r²SCAN+rVV10 run on Na3AcI6 in C2 finished: V/N = 40.0 Å^3/atom
r²SCAN+rVV10 run on AsCs3O4 in Pnma, orthorhombic finished: V/N = 22.9 Å^3/atom; vs lab value: volume = 23.30 Å³/atom (diffraction)
HSE06 run on Cu2GeS3 in Cmc21, orthorhombic finished: V/N = 18.7 Å^3/atom
r²SCAN run on AuLiNa in Fmmm, orthorhombic finished: V/N = 21.4 Å^3/atom
r²SCAN+rVV10 run on AgAlI4 in I41/a, tetragonal finished: V/N = 38.0 Å^3/atom
r²SCAN run on Ag2BaCuTe3 in Pm, monoclinic finished: V/N = 27.9 Å^3/atom
r²SCAN+rVV10 run on CSi in R-3m, rhombohedral finished: V/N = 18.1 Å^3/atom; vs lab value: CSi (R3m): volume = 10.36 Å³/atom (diffraction)
r²SCAN run on Tc5ZnGa3Si6 in C2 finished: V/N = 13.3 Å^3/atom
r²SCAN run on ErO6Sc3 in Ibca, orthorhombic finished: V/N = 12.5 Å^3/atom
r²SCAN run on Ca4PtO6 in R-3c finished: V/N = 12.8 Å^3/atom; vs lab value: volume = 12.87 Å³/atom (296 K, diffraction)
r²SCAN+rVV10 run on CsInCl3 in Fm-3m finished: V/N = 32.4 Å^3/atom
r²SCAN run on NaTaWB6 in P-6m2 finished: V/N = 9.0 Å^3/atom
r²SCAN run on KCu4In4 in I4/m finished: V/N = 23.0 Å^3/atom
r²SCAN run on AlB2Co2 in Cmmm, orthorhombic, without spin polarization finished: V/N = 8.8 Å^3/atom
PBE run on HfRu2V in P4/mmm, tetragonal finished: V/N = 15.4 Å^3/atom
r²SCAN run on AlO2Pt in P63/mmc, hexagonal finished: V/N = 10.4 Å^3/atom
optB86b-vdW run on Cl2In2SeTe in Cm, monoclinic finished: V/N = 31.0 Å^3/atom
r²SCAN run on Ca2CdNi in Cmcm, orthorhombic finished: V/N = 26.1 Å^3/atom
r²SCAN+rVV10 run on Ag3ITe in Pmn21, orthorhombic finished: V/N = 28.1 Å^3/atom
r²SCAN run on B2CaO4 in I-4, tetragonal finished: V/N = 9.4 Å^3/atom; vs lab value: B2CaO4 (Pccn): volume = 10.35 Å³/atom (diffraction)
r²SCAN+rVV10 run on AgBe4Li in F-43m, cubic finished: V/N = 10.0 Å^3/atom
r²SCAN run on C5ErNb4 in P-1, triclinic finished: V/N = 11.9 Å^3/atom
PBEsol run on HoCuAl2 in Cmcm finished: V/N = 17.4 Å^3/atom
r²SCAN run on Nb2Ti in Fmmm, orthorhombic finished: V/N = 17.7 Å^3/atom
r²SCAN run on BaBiHNa2 in P4/mmm, tetragonal finished: V/N = 27.7 Å^3/atom
r²SCAN+rVV10 run on Ge2PbSe3 in Cmc21, orthorhombic finished: V/N = 25.3 Å^3/atom
r²SCAN run on PbSn3Te4 in Pm-3m, cubic finished: V/N = 33.0 Å^3/atom
r²SCAN run on CuLuPbS3 in Cmcm, orthorhombic finished: V/N = 21.0 Å^3/atom
r²SCAN run on NpRh3 in Pm-3m finished: V/N = 16.2 Å^3/atom; vs lab value: volume = 16.41 Å³/atom (diffraction)
r²SCAN run on LiPd3In in Pm-3m finished: V/N = 15.6 Å^3/atom
r²SCAN run on BiIn3O6 in R3 finished: V/N = 13.6 Å^3/atom
PBE run on Cs2Pt3Se2Te2 in Fmm2, orthorhombic finished: V/N = 34.0 Å^3/atom